hexagonal RbKSc2S4 (P-6m2) by PET-MAD-S 1.6+D3(BJ) (machine-learned potential) => Hill shear modulus 35.61 GPa, aggregate Young's modulus Y (VRH) 87.49 GPa, elastic modulus C11 102.9 GPa, elastic modulus C12 31.37 GPa, elastic modulus C13 27.34 GPa, elastic modulus C33 105.1 GPa
orthorhombic PdCuPTe2 (Cmc21) by r²SCAN => D(E) averaged from about 0.2 eV below to about 0.2 eV above EF 0.325 states/eV per atom
MgCl2, sheet by DFT-LDA => hole effective mass mh* harmonically averaged over directions 0.847 mₑ
tetragonal Ce2Se2BrCl (P-4m2), -1% uniaxial strain along [001] by PBEsol+SOC => D(E) averaged from about 0.2 eV below to about 0.2 eV above EF 2.782 states/eV per atom, largest on-site spin moment 0.864 μB, largest absolute orbital contribution to an atom's magnetic moment 1.074 μB
tetragonal Ga2Te5 (I4/m), +3.38% shear strain between [001] and [100] by r²SCAN (remark: doubtful) => hole effective mass mh* harmonically averaged over directions 0.473 mₑ
tetragonal UMn2Ge2 (I4/mmm) by MACE-MPA-0 (machine-learned potential) => V/N 17 Å^3/atom; vs expt.: volume 17.12 Å³/atom (diffraction)
rhombohedral AgAlO2 (R-3m), on the lattice of AgGaO2 by r²SCAN => Hill shear modulus 59.97 GPa, aggregate Young's modulus Y (VRH) 153.7 GPa, elastic modulus C11 220.8 GPa, elastic modulus C12 58.13 GPa, elastic modulus C13 35.63 GPa
Cu2C3S3 (P-1) by PET-OMAD-S (machine-learned potential) => E_form 0.0 eV/atom